compound; symmetry; case; expt.; functional; remark; result
lithium vanadium oxide Li8VO6; R-3; -; -; DFT (PBE); -; largest spin moment on one atom 0.982 μB
CdHgS2; Pmm2; -3% biaxial strain in the (100) plane, other dimensions held; -; PET-OMat-S (machine-learned potential); -; "energy relative to the unstrained cell 18.58 meV/atom; mean in-plane stress, positive in tension -3.958 GPa"
rock-salt PrAs; -; -; volume = 26.96 Å³/atom (diffraction); MACE-MPA-0 (machine-learned potential); -; volume 28 Å³ per atom
Ge; Cmcm; -; Ge (Fd-3m): volume = 22.63 Å³/atom (298 K, diffraction); DFT (PBE); -; volume 26 Å³ per atom
zirconium titanium oxide ZrTi3O8; C222; ε_biax = +3% in the (010) plane; -; GFN1-xTB (tight binding); -; calculated smallest direct gap 1.698 eV
CaTi4S8; R-3m; -2% uniaxial strain along [11-20]; -; PET-OMat-S (machine-learned potential); -; volume 21 Å³ per atom
yttrium phosphide YP; P63/mmc; -; -; DFT (PBEsol); -; "density of states within about 0.2 eV of the Fermi level 0.049 states/eV per atom; shear modulus (Hill average) 18.36 GPa; Young's modulus (Hill average) 50.67 GPa; energy relative to the rocksalt structure 293.3 meV/atom; Poisson's ratio (Hill average) 0.380"
ytterbium titanium tungsten oxide YbTiWO6; P4mm; lattice fixed to that of YbHfWO6; -; DFT (r2SCAN); -; calculated band gap 0.0 eV
GaBNSb; Pmn21; -; -; PET-MAD-S 1.6 (machine-learned potential); -; lowest optical phonon at the zone centre (negative if imaginary) 98.95 cm⁻¹
HgZnS2; P3m1; -; -; PW91; -; hole mass (harmonic mean over directions) 0.201 m_e
hafnium zirconium oxide HfZrO4; I41/a; ε_biax = +4.5% in the (001) plane; -; DFT (PBEsol); doubtful; lowest optical phonon at the zone centre (negative if imaginary) -93.36 cm⁻¹
B2 CoAl; Pm-3m; -; -; revPBE; -; density of states within about 0.2 eV of the Fermi level 0.402 states/eV per atom
L10 CuNi; -; -; -; MEAM (force field); -; volume 11 Å³ per atom
Sr-Sn-Pb compound SrSnPb2; P4/mmm; at 1.5 gigapascals; -; r²SCAN+D3(BJ); doubtful; "density of states within about 0.2 eV of the Fermi level 0.357 states/eV per atom; mean Fermi velocity 5.078 10⁵ m/s"
tin bismuth indium telluride SnBiInTe4; -; sheet, biaxial in-plane strain ε = +0.75%; -; DFT (PBE); -; "mean distance to the nearest neighbour 3.069 Å; height between the outermost atoms 10.89 Å; shortest distance from In to its first shell of neighbours 2.926 Å; longest distance from In to its first shell of neighbours 3.236 Å"
calcite-type GaBO3; R-3c; -; a = 4.571, c = 14.192 Å (single crystal, 293 K, single-crystal X-ray diffraction); DFT (PBE); -; "density 4.785 g/cm³; mean distance to the nearest neighbour 1.512 Å; lattice constant a 4.627 Å; lattice constant c 14.43 Å; mean distance from the Ga site to its 6 nearest neighbours 2.023 Å"
PbSiCSn; P3m1; -; -; DFT (PBE); -; density of states within about 0.4 eV of the Fermi level 0.361 states/eV per atom
tin rhenium sulfide SnReS4; P2/m; lattice fixed to that of SnReSe4; -; rev-vdW-DF2; -; "mean distance to the nearest neighbour 2.455 Å; mean distance from the S site to its 3 nearest neighbours 2.580 Å"
GeSi3O8; Cmmm; ε_biax = +1.5% in the (001) plane; -; DFT (PBEsol); -; "lattice constant a 6.074 Å; lattice constant b 6.124 Å; lattice constant c 5.433 Å; density 4.682 g/cm³; mean distance to the nearest neighbour 1.780 Å; shortest distance from Si to its first shell of neighbours 1.763 Å"
PtSn3S6Se2; Cm; at 3 gigapascals; -; GW (G0W0@PBE); -; calculated band gap 1.3 eV
magnesium zinc selenide MgZnSe2; P4/mmm; shear strain of +4.5% between the [110] and [001] directions; -; DFT (PBEsol); -; "energy relative to the unstrained cell 4.996 meV/atom; shear stress 1.791 GPa"
SnSi6C7; R3m; -; -; PBEsol+D3; doubtful: it includes the strain energy of another functional's geometry; formation energy 0.0 eV per atom
Mg2GeSiN4; Pc; uniaxial strain ε = -1.5% along [001]; -; DFT (PBE); -; volume 11 Å³ per atom
Ta3Nb4N7; I4/mmm; -3% biaxial strain in the (001) plane; -; DFT (PBE); -; volume 10 Å³ per atom
CaTi2GeO6; Fm-3m; -; -; DFT (PBEsol); -; mean electron effective mass 0.56 electron masses
bismuth sulfide Bi2S3; -; sheet, biaxial in-plane strain ε = -1%; -; DFT (PBEsol); -; mean electron effective mass 0.15 electron masses
Ti3Co3GeSi2; P-6; +1.2% uniaxial strain along [1-100]; -; DFT-LDA; -; "density of states within about 0.2 eV of the Fermi level 0.810 states/eV per atom; energy relative to the unstrained cell 1.426 meV/atom; uniaxial stress, positive in tension 2.875 GPa"
TaMoCSi; R3m; -; -; SevenNet-l3i5 (machine-learned potential); without LO-TO splitting; highest zone-center phonon frequency 490 cm⁻¹
GeF2; P212121; ε_biax = -3% in the (100) plane; unstrained GeF2 (P212121): volume = 16.73 Å³/atom (diffraction); rev-vdW-DF2; -; volume 16 Å³ per atom
tantalum niobium vanadium oxide TaNb2VO10; Amm2; -; -; DFT (PBE); doubtful: it includes the strain energy of another functional's geometry; formation energy -2.5 eV per atom
calcium titanium tin oxide Ca2TiSnO6; P4/mmm; -; -; DFT (PBE); -; calculated smallest direct gap 2.505 eV
chromium manganese zinc carbide Cr3Mn3Zn2C2; P-4m2; -; -; DFT (PBE); -; volume 12 Å³ per atom